DFT results

Ni2Mo3O8 [P63mc] / HSE06 / computed energy gap 2.75 eV; vs experimental value: band gap = 1.7 eV (polar hexagonal A2Mo3O8 (kamiokite type), single crystal, optical transmittance)
MnPt2AsF3 [Imma] / r²SCAN+rVV10 / computed energy gap 0.00 eV
ordered K0.5Na0.5TcO3 [P4/mmm] / r2SCAN / computed energy gap 0.00 eV
LiTaWN4 [Pmn2_1] / r2SCAN / computed energy gap 1.54 eV
Ca2Ge2O6(O2) [P1] / r2SCAN / computed energy gap 1.13 eV
La6NiAl4SiO18 [I4/mmm] / HSE06 / computed energy gap 4.45 eV
MnInO(AsO4) [C2/c] / HSE06 / computed energy gap 2.27 eV
ScAgSb2 [P4/nmm] / r²SCAN+rVV10 / computed energy gap 0.00 eV
LiZn2ScS4 [R-3m] / HSE06 / computed energy gap 2.66 eV
alpha-quartz GeO2 [P3121] / DD-RSH-CAM with spin-orbit coupling / computed energy gap 7.94 eV; vs experimental value: band gap = 6.6 eV (hexagonal, quartz type)
Ni2ScNbO6 [R32] / r²SCAN+U / computed energy gap 3.43 eV
RaAg2Au4 [Pmn2_1] / r2SCAN / computed energy gap 0.00 eV